First-principles data

cubic BaFeO3 [Pm-3m, No. 221], +1.2% uniaxial strain along [001] / TPSS / density of states within about 0.2 eV of the Fermi energy 0.232 states/eV per atom / spin polarization near E_F -14.85 % / maximum spin magnetic moment on a single atom 2.944 μB
ZrV2CrC4 [R3m, No. 160] / DFT (PBEsol) / E_form -0.39 eV/atom
Sr3SiSe [Imma, No. 74] / vdW-DF-C09 (remark: doubtful: the gap is so narrow that the bands may be inverted) / m_e* 0.16 mₑ
EuPtAl2 [R3m, No. 160] / DFT (PBEsol) / mass per unit volume 7.737 g/cc / average distance from each atom to its closest neighbor 2.657 angstrom / unit-cell edge length a 4.324 angstrom / lattice parameter c 15.95 angstrom / shortest Pt–X distance (X any atom) 2.515 angstrom
FeNi9Zn2 [P4/mmm, No. 123], -1% biaxial strain in the (001) plane / DFT (PBEsol) / strain perpendicular to the (001) plane 1.240 %
Ni6Ag2SnPb11 [Pm] / r²SCAN+rVV10 / E_form 0.09 eV/atom
Co3Pt2Al3 [R-3m, No. 166], on the lattice of Co3Pt2Ni3 / hybrid DFT (HSE06) / density of states within about 0.2 eV of the Fermi energy 0.355 states/eV per atom / spin polarization near E_F -29.61 % / maximum spin magnetic moment on a single atom 2.100 μB
Cd3Mg3SSe5 [P3m1, No. 156] / PET-OMat-S+D3(BJ) (machine-learned potential) / minimum optical phonon frequency ω_min at the Γ point (imaginary modes negative) 22.73 cm-1
IrRh6Cd [P4/mmm, No. 123], on the lattice of IrRh6Zn / DFT (r2SCAN) / Voigt–Reuss–Hill shear modulus 150.8 GPa / E_Hill 389.6 GPa / C11 470.7 GPa / C12 235.4 GPa / C13 238.0 GPa / C33 444.6 GPa
CaS2C2O6F6 [R-3, No. 148], +2.4% biaxial strain in the (0001) plane, other dimensions held / PET-OMat-S+D3(BJ) (machine-learned potential) / strain-induced change in total energy 0.732 meV per atom / mean in-plane stress (negative in compression) 0.283 GPa
HfPd2Se6 [C2/m, No. 12] / r²SCAN+rVV10 / mass per unit volume 6.885 g/cc / average distance from each atom to its closest neighbor 2.529 angstrom / unit-cell edge length a 12.21 angstrom / cell parameter along the b axis 3.709 angstrom / lattice parameter c 10.34 angstrom / β (conventional cell) 117.1 degrees
Na2UO4 [Cmmm] / hybrid DFT (HSE06) / calculated band gap 4.07 eV
ZrTi2MoN4 [R3m, No. 160] / DFT (r2SCAN) (remark: doubtful: the average over energy may be far from the value at the Fermi level itself, and can even change the other way) / density of states within about 0.2 eV of the Fermi energy 0.440 states/eV per atom
Zr3Pd2Si3 [Cmcm] / DFT (r2SCAN) / E_form -1.00 eV/atom
Cr4Cu2CN [Pmm2, No. 25] / vdW-DF-C09 / magnetic moment 0.00 μB/atom
AuSi [P6_3/mmc, No. 194] / DFT (r2SCAN) / C13 80.05 GPa / C33 231.7 GPa / C44 9.24 GPa / isotropic Poisson ratio (VRH) 0.419 / polycrystalline longitudinal sound velocity 3.727 km/s / aggregate shear-wave velocity V_S 1.393 km/s
Cd6S5Te [R3, No. 146], at 4.5 GPa / M06-SX / calculated band gap 2.14 eV
SrCa2CuSi2O8 [P-3m1, No. 164] / DFT (r2SCAN) / mass per unit volume 4.098 g/cc / average distance from each atom to its closest neighbor 1.804 angstrom / unit-cell edge length a 5.384 angstrom / lattice parameter c 6.707 angstrom / avg. NN distance at the Sr site (6 neighbors) 2.648 angstrom
Sb2Se2Te [R-3m, No. 166], -1% uniaxial strain along [11-20] / HSE06+D3 / V/N 28.6 A^3/atom [observed: unstrained Sb2Se2Te (R3m): volume = 28.79 Å³/atom (diffraction)]
LiLuS2 [R-3m, No. 166], -4.5% biaxial strain in the (0001) plane, other dimensions held / hybrid DFT (HSE06) / calculated minimum direct energy gap 3.862 eV / harmonic mean of the directional hole effective masses 0.495 mₑ / strain-induced change in total energy 43.08 meV per atom / mean in-plane stress (negative in compression) -8.654 GPa
Sn2Si4C3Ge3 [Pmm2, No. 25], +2% biaxial strain in the (010) plane / hybrid DFT (HSE06) / calculated minimum direct energy gap 0.621 eV
Rb3Na6SbAs2O12 [I222, No. 23] / M05-2X / calculated band gap 8.02 eV
Hf4InGa [Cmmm, No. 65], -1.2% uniaxial strain along [010] / DFT (r2SCAN) / density of states within about 0.2 eV of the Fermi energy 0.370 states/eV per atom / strain-induced change in total energy 0.485 meV per atom / tension-positive uniaxial stress -0.730 GPa
MnCo [R-3m, No. 166] / DFT (PBEsol) (remark: not the ground state; doubtful) / E_form 0.04 eV/atom
C7H5NO5 [P-1, No. 2] / HSE06+D3(BJ) / calculated minimum direct energy gap 3.526 eV / harmonic mean of the directional hole effective masses 2.819 mₑ
In8As7Sb [P-4m2, No. 115] / SevenNet-0 (machine-learned potential) / minimum optical phonon frequency ω_min at the Γ point (imaginary modes negative) 44.97 cm-1
CuC2N3 [Cmcm], +2% uniaxial strain along [001] / HSE06+D3 / unit-cell edge length a 3.570 angstrom / cell parameter along the b axis 6.156 angstrom / lattice parameter c 15.95 angstrom / mass per unit volume 2.456 g/cc / average distance from each atom to its closest neighbor 1.291 angstrom / shortest Cu nearest-neighbour distance 1.811 angstrom [observed: CuC2N3 (Cmcm): a = 3.563, b = 6.111, c = 15.259 Å (293 K, powder X-ray diffraction, on the paper's own axes)]
C13H12Cl2N2OZn [P-1, No. 2], at 2 GPa / HSE06+D3 / calculated band gap 3.01 eV
Zn3InGaSe6 [R3] / SevenNet-0 (machine-learned potential) (remark: without LO-TO splitting) / highest optical phonon frequency at Γ 214 cm-1
Cu2CoS3 [Pmmn, No. 59], +1% uniaxial strain along [001] / hybrid DFT (HSE06) / density of states within about 0.4 eV of the Fermi energy 0.251 states/eV per atom
IrMgIn3 [Pm-3m, No. 221] / hybrid DFT (HSE06) (remark: doubtful: it includes the strain energy of another functional's geometry) / E_form -0.06 eV/atom
Zn5HgSe6 [P1, No. 1] / hybrid DFT (HSE06) / calculated minimum direct energy gap 1.462 eV / median of the energy distribution of optical transitions 5.065 eV